DFT results

Formula, Symmetry, System, experimental value, Theory, Remark, Result
antiperovskite La3AlC, -, -, -, DFT-LDA, -, volume 26.4 Å³/atom
tetragonal In2AlBN4, "I-4, No. 82", -, -, HSE, -, theoretical band gap 2.56 eV
rhombohedral HgGa4Bi4Te, "R3m, No. 160", lattice parameters set to HgGa4Sb4Te values, -, r²SCAN, without LO-TO splitting, top optical phonon 221 cm-1
monoclinic K3Bi3TeS2Se3, "Cm, No. 8", -, -, SCAN, doubtful: it includes the strain energy of another functional's geometry, energy of mixing from KBiSSe and KBiTeSe in the R3m structure 16.97 meV/atom
monoclinic BaSrZrS4, "P21/m, No. 11", -, -, GGA-PBEsol, -, energy of formation -1.87 eV/atom
cubic Mg2PtZn, "Fm-3m, No. 225", -, -, r²SCAN, -, theoretical band gap 0.00 eV
rhombohedral CsInO2, "R-3m, No. 166", -, -, HSE06+BSE, -, refractive index at 589 nm with excitons 2.159
tetragonal YC2, "I4/mmm, No. 139", (001)-plane biaxial strain: -2%, -, r²SCAN, -, strain normal to the (001) plane 0.235 %
orthorhombic La2Ir2Ni, "Immm, No. 71", -, -, v2-sregTM, -, density of states within about 0.2 eV of the Fermi level 0.508 states/eV per atom
triclinic Se5S3, "P1, No. 1", -, -, rVV10, -, volume 27.6 Å³/atom
hexagonal Co3Si, "P63/mmc, No. 194", uniaxially strained by -2.4% along [0001], -, GGA-PBEsol, -, volume 10.0 Å³/atom
rhombohedral ordered Mg0.2Hg0.8S0.8Se0.2, "R3m, No. 160", -, -, PBEsol+D3(BJ), -, volume 25.3 Å³/atom
RbRhSe2, R3m, -, -, GGA-PBEsol, -, mean electron mass 0.31 m_e
Nb3Mo3RuCu, Pmm2, -, -, GGA-PBEsol, -, lowest optical phonon at the zone centre (negative if imaginary) 83.62 cm⁻¹
Eu2Rh4AsP3, Amm2, -, -, GGA-PBEsol, -, volume 16.0 Å³/atom
tetragonal FeCd2Ag, "P4/mmm, No. 123", -, -, GGA-PBEsol, -, density of states within about 0.2 eV of the Fermi level 0.593 states/eV per atom; mean Fermi velocity 4.968 10⁵ m/s; spin polarisation near the Fermi level -43.44 %; shear modulus (Hill average) 31.09 GPa; Young's modulus (Hill average) 84.93 GPa; elastic constant C11 172.2 GPa
monoclinic ZnPb5Se6, "C2/m, No. 12", -, -, GGA-PBEsol, -, lowest optical phonon at the zone centre (negative if imaginary) -60.33 cm⁻¹
orthorhombic ordered In0.25Al0.75Sb, "Pmm2, No. 25", -, -, GGA-PBEsol, without LO-TO splitting, top optical phonon 324 cm-1
ScAgSe2, P-421m, -, -, DFT-LDA, without LO-TO splitting, top optical phonon 224 cm-1
In4P2BiSb, P-4m2, -, -, MS0, -, energy of formation -0.09 eV/atom
antiperovskite Cr3GaN, -, -, -, GGA-PBEsol, -, volume 10.8 Å³/atom
monoclinic NiP2, -, (010)-plane biaxial strain: +1.5%, -, vdW-DF-cx, -, "energy relative to the unstrained cell 5.381 meV/atom; mean in-plane stress, positive in tension 3.827 GPa"
orthorhombic SnTe, "Pnma, No. 62", under an applied pressure of 2 GPa, SnTe (Fm-3m) at ambient pressure: band gap 0.18 eV, r2SCAN+SOC, -, theoretical band gap 0.00 eV
tetragonal Co4Ni6CuAg, "I4/mmm, No. 139", -, -, MACE-MPA-0 (machine-learned potential), -, shear modulus (Hill average) 92.41 GPa; Young's modulus (Hill average) 238.4 GPa; highest zone-centre vibration of the computed cell 257.7 cm⁻¹; energy of mixing from Co2Ni3Cu and Co2Ni3Ag in the P4/mmm structure 2.227 meV/atom; Poisson's ratio (Hill average) 0.290; longitudinal speed of sound in a polycrystal 5.877 km/s
rhombohedral PdAu2Zn2, "R-3m, No. 166", "(0001) in-plane biaxial strain of -1.5%, no out-of-plane cell relaxation", -, GGA-PBEsol, -, lowest optical phonon at the zone centre (negative if imaginary) 104.4 cm⁻¹
monoclinic BiSb3Te4Br4, "Cm, No. 8", -, -, HSE06+D3(BJ), -, bulk modulus 23 GPa
trigonal NaSrInF6, "P312, No. 149", -, -, DD-r2SCANH, -, theoretical smallest direct gap 11.68 eV
triclinic Sr2TlInBr5Cl, "P1, No. 1", -, -, GGA-PBEsol, -, volume 36.7 Å³/atom
orthorhombic ordered Mg0.5Zn0.5S0.75Te0.25, "Amm2, No. 38", -, -, GGA-PBEsol, -, volume 23.0 Å³/atom
rhombohedral KTaO3, "R-3, No. 148", -, "KTaO3 (Pm-3m): highest zone-centre phonon 543 cm⁻¹ (powder, 300 K, infrared reflectivity)", r²SCAN, without LO-TO splitting, top optical phonon 791 cm-1
antifluorite Sr2Si, -, -, -, HSE, -, theoretical band gap 0.79 eV
rhombohedral Pb3HgSe2Te2, "R-3m, No. 166", -, -, GGA-PBEsol, doubtful: the gap is so narrow that the bands may be inverted, hole mass (harmonic mean over directions) 1.240 m_e